Computed values

formula	space group	case	functional	remark	result	measured
MgZn₂O₃	P-3m1, trigonal	(11-20) surface plane, 9.0 Å thick film	HISS	-	electron affinity (EA) 3.17 eV	-
ScVFe₄	F-43m, cubic	Ta atom occupying a Sc lattice site, 1/4 substitution	r²SCAN	doubtful	energy of substitution 0.64 eV	-
La₃LuO₆	Pm, monoclinic	neutral missing La atom (site 1 of 3), 30 atoms per supercell, pure elements as reference	r2SCAN+D3(BJ)	-	formation energy E_f 12.10 eV	-
anti-K2NiF4-type K₄OBr₂	-	(100) surface plane, 7.7 Å thick film	SevenNet-0 (machine-learned potential)	-	surface energy γ 0.19 J/m2	-
Ca₂Sn₂AsP	-	(110) slab, around 12 angstroms thick, outermost calcium swapped out for strontium	HSE	-	theoretical bandgap 0.00 eV	-
Ga₃NPSb	P3m1, trigonal	(11-20) surface plane, 3.7 Å thick film	DFT-LDA	-	theoretical direct gap Eg,dir 1.887 eV	-
LaPt₃Al₂	P6/mmm, hexagonal	neutral Al self-interstitial, 36-site supercell	r2SCAN+SOC	-	density of states within about 0.4 eV of the Fermi energy 0.382 states/eV per atom	-
TaMoN	Cm, monoclinic	-	r²SCAN	-	atomic volume 12.7 Å³/atom	TaMoN (P4/nmm): volume 12.34 Å³/atom (diffraction)